Simulation summary

Q: What does DFT-HSE06 give for tetragonal AuLa3Ni2 in P4/mmm, tetragonal (keeping the Y3Ni2Au lattice)?
A: The average DOS within approximately ±0.2 eV of the Fermi level is 0.676 states/eV per atom.

Task: estimate the r²SCAN+SOC result for SrYGa in I4/mmm.
Answer: average DOS within approximately ±0.2 eV of the Fermi level 0.265 states/eV per atom

Task: estimate the HSE06+D3(BJ) result for trigonal Pt3SSe2Te3 in P3m1, trigonal (+3% [1-100] uniaxial strain) (remark: doubtful).
Answer: average DOS within approximately ±0.2 eV of the Fermi level 0.247 states/eV per atom

Q: What does TPSS give for trigonal C4SiTaZr2 in P3m1, trigonal (at p = 4.5 GPa)?
A: The average DOS within approximately ±0.2 eV of the Fermi level is 0.437 states/eV per atom.

Task: estimate the r²SCAN+SOC result for tetragonal Cu4YZn2 in I4/mmm, tetragonal.
Answer: average DOS within approximately ±0.2 eV of the Fermi level 0.449 states/eV per atom

Task: estimate the vdW-DF-C09 result for tetragonal Au3LiY4 in P4/mmm, tetragonal.
Answer: average DOS within approximately ±0.2 eV of the Fermi level 0.688 states/eV per atom

Q: What does WC give for NbW2Pt3 in P4/mmm?
A: The average DOS within approximately ±0.2 eV of the Fermi level is 0.732 states/eV per atom.

Task: estimate the r²SCAN+SOC result for cubic Fe3In in Pm-3m, cubic.
Answer: average DOS within approximately ±0.2 eV of the Fermi level 0.598 states/eV per atom, largest local spin magnetic moment μ_spin 2.716 μB and largest orbital moment magnitude on any atom 0.056 μB

Task: estimate the DFT (LDA) result for hexagonal B4ScV in P6/mmm, hexagonal.
Answer: average DOS within approximately ±0.2 eV of the Fermi level 0.194 states/eV per atom, Hill-averaged shear modulus G_H 257.1 GPa, aggregate Young's modulus Y (VRH) 578.6 GPa, c11 650.0 GPa, c12 73.19 GPa and c13 106.4 GPa

Task: estimate the BEEF-vdW result for tetragonal As2CoLaRu in I-4m2, tetragonal (keeping the SrRuCoAs2 lattice).
Answer: average DOS within approximately ±0.2 eV of the Fermi level 0.569 states/eV per atom

Q: What does BEEF-vdW give for orthorhombic Si6TiV2 in C222, orthorhombic?
A: The average DOS within approximately ±0.2 eV of the Fermi level is 0.346 states/eV per atom.

Q: What does rev-vdW-DF2 give for hexagonal Mn3Pt in P6_3/mmc, hexagonal (keeping the Mn3Pb lattice)?
A: The average DOS within approximately ±0.2 eV of the Fermi level is 0.938 states/eV per atom, the degree of spin polarisation around E_F is -62.93 % and the largest local spin magnetic moment μ_spin is 3.853 μB.
In the lab, unstrained Mn3Pt (Pm-3m) shows an ordered moment of 3 μB (for Mn, 77 K, neutron powder diffraction).

Task: estimate the DFT (LDA) result for Mg2RuGa3 in R-3m (-3% biaxial strain in the (0001) plane, other dimensions held).
Answer: average DOS within approximately ±0.2 eV of the Fermi level 0.362 states/eV per atom

Task: estimate the DFT-PBEsol result for tetragonal BaIr2Sb2 in I4/mmm, tetragonal.
Answer: average DOS within approximately ±0.2 eV of the Fermi level 0.545 states/eV per atom, Hill-averaged shear modulus G_H 36.96 GPa, aggregate Young's modulus Y (VRH) 95.46 GPa, c11 147.0 GPa, c12 63.73 GPa and c13 55.44 GPa

Task: estimate the DFT-r2SCAN result for Ag2Pt5 in I4/mmm (on the lattice of Ag2Ru5).
Answer: average DOS within approximately ±0.2 eV of the Fermi level 1.069 states/eV per atom

Task: estimate the SCAN result for cubic Ga2NSc6 in Fm-3m, cubic.
Answer: average DOS within approximately ±0.2 eV of the Fermi level 0.898 states/eV per atom